Calculated properties

In the lab, unstrained SiO2 (rutile (stishovite), P42/mnm) shows a highest zone-centre phonon of 967 cm⁻¹ (Raman scattering).
Q: What does PBEsol give for SiO2 (space group P6422) (+0.8% biaxial strain in the (0001) plane) (remark: without LO-TO splitting)?
A: The highest optical phonon frequency at Γ is 1172 cm-1.

Task: estimate the SevenNet-l3i5 (machine-learned potential) result for trigonal ordered Sn0.5Ge0.5S0.5Se0.5 (space group P3m1) (remark: without LO-TO splitting).
Answer: highest optical phonon frequency at Γ 250 cm-1

Q: What does PET-OMat-S (machine-learned potential) give for tetragonal Ta2HfC3 (tantalum hafnium carbide) (space group I4/mmm) (remark: without LO-TO splitting)?
A: The highest optical phonon frequency at Γ is 640 cm-1.

Q: What does GFN1-xTB (tight binding) give for trigonal PbSi7C8 (space group P3m1) (pressure: 10 GPa) (remark: without LO-TO splitting)?
A: The highest optical phonon frequency at Γ is 939 cm-1.

Q: What does PBEsol give for trigonal ordered Sc0.5Ga0.5N (space group P3m1) (remark: without LO-TO splitting)?
A: The highest optical phonon frequency at Γ is 617 cm-1.

As measured, unstrained HfS2 (1T, P-3m1) has a highest zone-centre phonon of 340.2 cm⁻¹ (300 K, Raman scattering).
Q: What does PBE+D3(BJ) give for 1T-HfS2 (space group P-3m1) (-0.8% biaxial strain in the (0001) plane) (remark: without LO-TO splitting)?
A: The highest optical phonon frequency at Γ is 338 cm-1.

Task: estimate the PET-MAD-S 1.6 (machine-learned potential) result for trigonal ordered InP0.25As0.5Sb0.25 (space group P3m1) (remark: without LO-TO splitting).
Answer: highest optical phonon frequency at Γ 304 cm-1

Q: What does EAM (force field) give for L10 FePt (space group P4/mmm) (remark: without LO-TO splitting)?
A: The highest optical phonon frequency at Γ is 232 cm-1.

Task: estimate the PBEsol result for tetragonal InBN2 (space group P-4m2) (remark: without LO-TO splitting).
Answer: highest optical phonon frequency at Γ 881 cm-1

Q: What does PBE give for monoclinic In2GeSiO7 (space group Cm) ((100) plane strained biaxially by +0.75%) (remark: without LO-TO splitting)?
A: The highest optical phonon frequency at Γ is 1034 cm-1.

Task: estimate the PET-OMat-S (machine-learned potential) result for trigonal GaAlNP (space group P3m1) (pressure: 1.5 GPa) (remark: without LO-TO splitting).
Answer: highest optical phonon frequency at Γ 683 cm-1

Task: estimate the SevenNet-0 (machine-learned potential) result for monoclinic ordered Ge0.5Sn2.5N4 (space group Pm) (remark: without LO-TO splitting).
Answer: highest optical phonon frequency at Γ 738 cm-1

Task: estimate the MACE-MPA-0 (machine-learned potential) result for NaAs (space group P4/mmm) (remark: without LO-TO splitting).
Answer: highest optical phonon frequency at Γ 184 cm-1

Q: What does PBEsol give for BAlN2 (space group P-6m2) (remark: without LO-TO splitting)?
A: The highest optical phonon frequency at Γ is 1113 cm-1.

Task: estimate the PET-MAD-S 1.6 (machine-learned potential) result for tetragonal intermetallic Au2CuIn (space group P4/mmm) (remark: without LO-TO splitting).
Answer: highest optical phonon frequency at Γ 154 cm-1

When unstrained Ge (4-layer polytype, P63/mmc) is measured, the highest zone-centre phonon is 299 cm⁻¹ (powder, Raman).
Q: What does LDA give for hexagonal-diamond germanium (space group P6_3/mmc) ((10-10) in-plane biaxial strain of -2.4%, no out-of-plane cell relaxation) (remark: doubtful: the k-mesh, or the interpolation on it, may be too coarse; without LO-TO splitting)?
A: The highest optical phonon frequency at Γ is 315 cm-1.

Task: estimate the PET-MAD-S 1.6 (machine-learned potential) result for trigonal YScBN3 (space group P3m1) (remark: without LO-TO splitting).
Answer: highest optical phonon frequency at Γ 688 cm-1

Task: estimate the PBE result for AlGaCO (space group R3m) (at 20 GPa) (remark: without LO-TO splitting).
Answer: highest optical phonon frequency at Γ 774 cm-1

Task: estimate the SevenNet-l3i5+D3(BJ) (machine-learned potential) result for trigonal In2AlAsSb2 (space group P3m1) (pressure: 6 GPa) (remark: without LO-TO splitting).
Answer: highest optical phonon frequency at Γ 388 cm-1

Task: estimate the PET-OMat-S (machine-learned potential) result for Y2PdInSn4 (space group P4/mmm) (remark: without LO-TO splitting).
Answer: highest optical phonon frequency at Γ 185 cm-1

Q: What does PBE give for tetragonal intermetallic AgAl3 (space group P4/mmm) (same cell size and shape as CuAl3) (remark: without LO-TO splitting)?
A: The highest optical phonon frequency at Γ is 348 cm-1.

Q: What does LDA give for hexagonal ordered Mg0.5Zn0.5 (space group P-6m2) ((0001) in-plane biaxial strain of +1.5%, no out-of-plane cell relaxation) (remark: without LO-TO splitting)?
A: The highest optical phonon frequency at Γ is 260 cm-1.

Task: estimate the r²SCAN result for cubic ordered Sn0.25Si0.75C (space group P-43m) (remark: without LO-TO splitting).
Answer: highest optical phonon frequency at Γ 808 cm-1

In experiments on BiFeO3 (R3c), the highest zone-centre phonon is 525 cm⁻¹ (rhombohedral R3c, bulk sample, E mode, Raman spectroscopy).
Q: What does SevenNet-l3i5 (machine-learned potential) give for R-phase bismuth iron oxide (remark: without LO-TO splitting)?
A: The highest optical phonon frequency at Γ is 597 cm-1.